DFT results

RbCoCl3 (Pm-3m, No. 221) was studied in r2SCAN+U+rVV10, where its largest atomic moment equals 2.64 μB, its magnetisation equals 0.00 T and its lead of parallel spins over the best other order equals -81 meV per magnetic atom. Measurements on RbCoCl3 (P63/mmc) find an ordered moment of 3.19 μB (for Co, give or take 0.14, the moment's component along c, at 1.5 K, by neutron diffraction, on a powder). Within r2SCAN+rVV10, LuOCl (R-3m) is found to have a formation energy of -3.45 eV/atom. When it is measured, the formation enthalpy is -3.411 eV/atom (solution calorimetry in 1.000 N HCl). Within r2SCAN+rVV10, Cs2RbAuGe4 (Pmn21, No. 31) is found to have a net magnetic moment of 0.00 μB/atom. Within r2SCAN+rVV10, BeO (P63/mmc, No. 194) is found to have a density of 2.57 g/cm³ and a cohesive energy of 6.24 eV/atom. Experiment gives BeO (P63mc) a cohesive energy of 1172 kJ/mol (heats of formation). Experiment gives BeO (alpha, P63mc) a density of 3.03 g/cm³ (300 K). Within r2SCAN, CrAs2O7 (P-1, No. 2) is found to have a formation energy of -1.49 eV/atom. Within PBE, Zr2OsPtSb2 (I-42d, No. 122) is found to have a formation energy of -0.79 eV/atom. ZrCu2Zn (Fm-3m, No. 225) was studied in r2SCAN, where its density equals 8.06 g/cm³, its energy above competing phases equals -19 meV/atom, its cohesive energy equals 3.99 eV/atom and its states at Fermi level equals 0.31 per eV per atom. Within r2SCAN, RbKHgS2 (P4/nmm, No. 129) is found to have a net magnetic moment of 0.00 μB/atom.